First-principles data

Formula, Space group, measured, Theory, Theoretical band-gap energy [eV]
Sr3As14, No. 14, -, HSE06, 1.63
cubic K2TeBr6, Fm-3m, K2TeBr6 (P21/c): optical gap 2.17 eV (optical), HSE06, 2.37